DFT results

Calculations on the Hf-Pd compound HfPd$_7$ (Fm$\bar{3}$m) with PBEsol yield a volume of 15.0 Å³ per atom.
With HSE03, we obtain for the Y-W compound Y$_2$W (I4/mmm) (pressure: 4 GPa) a computed band gap of 0.00 eV.
With r2SCAN50, we obtain for SrTl$_2$MoWO$_8$ (R3m) a computed band gap of 7.41 eV.
Calculations on Ta$_2$NbB$_6$ (tantalum niobium boride) (R$\bar{3}$m) with HSE06 (remark: doubtful: it includes the strain energy of another functional's geometry) yield a formation energy of -0.76 eV per atom.
Calculations on Zn2Al3 (P-3m1) with r2SCAN yield a volume of 17.3 Å³ per atom.
With N12, we obtain for C$_4$H$_8$N$_3$O$_4$As (P1) (pressure: 1 GPa) (remark: doubtful) a mean electron effective mass of 4.75 electron masses.
With PBEsol+U, we obtain for K2BaMnV2O8 (P-3m1) (-1% biaxial strain in the (11-20) plane) a net magnetic moment of 0.36 μB per atom.
Calculations on Al$_2$SnO$_5$ (aluminum tin oxide) (Pnnm) with DD-PBE0 yield a computed band gap of 5.71 eV.
With Hartree-Fock, we obtain for FrRbMnF$_5$ (francium rubidium manganese fluoride) (Pmmm) an elastic Debye temperature of 184.2 K.
With GW (G0W0 from r2SCAN), we obtain for BaTi$_2$O$_5$ (barium titanium oxide) (Pnma) a computed smallest direct gap of 5.046 eV.
Calculations on Re₂SSeTe₂ (P3m1, #156) with rVV10 yield a bulk modulus of 38 GPa.
With SevenNet-0 (machine-learned potential), we obtain for Be$_2$Zn$_3$S$_5$ (beryllium zinc sulfide) (R3m) (pressure: 5 GPa) a volume of 16.9 Å³ per atom.
With r2SCAN, we obtain for Gd$_2$S$_2$Te (P$\bar{3}$m1) a largest spin moment on one atom of 6.770 μB.
As measured, unstrained MgTe (F-43m) has a band gap of 3.6 eV. With HSE06, we obtain for B8 MgTe ((0001) biaxial strain, ε$_∥$ = +4.5%, ε$_⊥$ = 0) a computed band gap of 1.26 eV.
Calculations on Ru2CuAl6 (C2/m) with PET-OMAD-S (machine-learned potential) yield a volume of 13.8 Å³ per atom.
With r2SCAN, we obtain for Zr$_2$InN MAX phase (ε = +1% along [0001], all other strain components zero) a density of states within about 0.2 eV of the Fermi level of 0.407 states/eV per atom, an energy relative to the unstrained cell of 1.285 meV/atom and a uniaxial stress, positive in tension of 2.283 GPa.
Calculations on Ba$_3$Sr$_3$Ir$_3$Al$_2$Ga (Cm) with r2SCAN yield a volume of 35.1 Å³ per atom.
With r2SCAN+rVV10, we obtain for the Ag-Cu compound Ag$_2$Cu$_7$ (P$\bar{3}$1m) a volume of 12.7 Å³ per atom.
With HSE06, we obtain for MgAgZn$_2$Se$_4$ (magnesium silver zinc selenide) (Ama2) a computed band gap of 0.00 eV.
With HSE06, we obtain for the Ir-Al compound IrAl$_2$ (Fm$\bar{3}$m) a density of states within about 0.2 eV of the Fermi level of 0.357 states/eV per atom and a mean Fermi velocity of 10.11 10⁵ m/s.
With r2SCAN, we obtain for the Rb-Zr-Ti-Bi compound Rb$_4$ZrTiBi$_4$ (I222) a hole mass (harmonic mean over directions) of 0.345 m_e, a shear modulus (Hill average) of 5.80 GPa, a Young's modulus (Hill average) of 15.51 GPa, a Poisson's ratio (Hill average) of 0.336 and a longitudinal speed of sound in a polycrystal of 2.185 km/s.
With LDA, we obtain for Ta$_4$Cr$_3$C$_7$ (tantalum chromium carbide) (R3) (120° spin configuration) (remark: doubtful) a volume of 9.8 Å³ per atom.
Calculations on Mg2MoInO6 (R3) (+2% biaxial strain in the (0001) plane) with HSE06 yield a computed band gap of 0.00 eV.
Calculations on Zr$_3$MoC$_4$ (zirconium molybdenum carbide) (R$\bar{3}$m) with PET-MAD-S 1.6 (machine-learned potential) yield a lowest optical phonon at the zone centre (negative if imaginary) of 96.83 cm⁻¹.